Computed values

According to DFT-PBE, antiperovskite MgCNi3 has a lattice constant a of 3.820 Å, a density of 6.329 g/cm³ and a mean distance to the nearest neighbour of 2.068 Å. When MgCNi3 (Pm-3m) is measured, a = 3.811 Å (295 K, time-of-flight neutron powder diffraction).

According to PET-MAD-S 1.6+D3(BJ) (machine-learned potential), Mg2Zn3S5 in R3m (+1.5% biaxial strain in the (0001) plane) has an energy relative to the unstrained cell of 3.542 meV/atom and a mean in-plane stress, positive in tension of 1.861 GPa.

According to DFT-PBEsol, Ti2CSn MAX phase has a volume of 15 Å³ per atom.

According to DFT-PBE, Cr2 F8 In1 Li1 in I422 has a net moment of 0.7 μB per atom.